dihafnium selenide(101̄0) surface [P6₃/mmc] by r2SCAN+rVV10 -> work function 4.14 eV
Ho₂Ir₃Ga₉(110) surface [Cmcm] by r²SCAN -> work function 4.58 eV
TaSn2 [Fddd], (010) surface by r²SCAN -> work function 4.15 eV
Y₆As₅Se(131) surface [C2/m] by r²SCAN -> work function 3.37 eV
Lu₃Co₂Si₃(021) surface [Cmcm] by r²SCAN -> work function 3.23 eV
SrPdAl(100) surface [Pbcm] by r²SCAN -> work function 2.44 eV
Y₅AgTe₄(110) surface [I4/m] by r2SCAN+rVV10 -> work function 3.28 eV
SrRh₃Ge₂(202̄1) surface [P6/mmm] by r2SCAN+rVV10 -> work function 3.94 eV
Rh₂SnAs(120) surface [Pmn2₁] by r²SCAN -> work function 4.84 eV
Y₃Mg₂Pd₃(130) surface [Cmcm] by r²SCAN -> work function 3.55 eV
CsPt₄Ge₄(310) surface [I4/m] by r²SCAN -> work function 3.63 eV
CaNiGa₄(010) surface [Cmcm], without spin polarization by r²SCAN -> work function 4.18 eV
Y2MgCu2 [P4/mbm], (210) surface by r²SCAN -> work function 3.30 eV
Fe3Si2 [R-3m], (02-21) surface by r²SCAN -> work function 4.74 eV
rhodium(111) surface by r²SCAN -> work function 5.14 eV [lab value: work function 5.46 eV (single crystal, (111) face, recommended value from a review of measurements)]
PtSbI [P42/mmc], (100) surface by r2SCAN+rVV10 -> work function 6.08 eV
Zr₄SiAs(111) surface [P4/mcc] by r²SCAN -> work function 3.69 eV
BaSn₂(011̄1) surface [P3̄m1] by r2SCAN+rVV10 -> work function 3.74 eV
Fe4Rh3 [R-3m], (10-14) surface by r²SCAN -> work function 4.36 eV
Hf2NiAl3 [R-3m], (11-20) surface, no spin by r²SCAN -> work function 4.34 eV
Ag₃CdIn(010) surface [P2₁/m] by r²SCAN -> work function 4.37 eV
Sb₃Te₂Se₂(201) surface [C2/m] by r2SCAN+rVV10 -> work function 4.41 eV
AlB2-type scandium diboride(0001) surface by r²SCAN -> work function 3.26 eV [lab value: ScB2 (P6/mmm): work function 2.8 eV (Richardson value, stabilized emission, A = 4.6 A/cm2/K2, thermionic emission)]
AuCu3-type YPt₃(221) surface by r²SCAN -> work function 4.06 eV
1T-germanium ditelluride(112̄0) surface by r2SCAN+rVV10 -> work function 4.89 eV
Ta3B4 [Immm], (121) surface by r²SCAN -> work function 4.40 eV
La₅Pb₂Sb(100) surface [Pbam] by r2SCAN+rVV10 -> work function 2.44 eV
LiRhGe4 [I4/mcm], (114) surface by r2SCAN+rVV10 -> work function 4.21 eV
KMg₂Au₃(201) surface [Cmcm] by r²SCAN -> work function 3.47 eV
Fe3Al2Si4 [Cmcm], (011) surface, no spin by r²SCAN -> work function 4.46 eV
MgNi₆Si₄(022̄1) surface [R3̄m], without spin polarization by r²SCAN -> work function 4.53 eV
Ti₂TcCo(211) surface [Fm3̄m] by r²SCAN -> work function 3.78 eV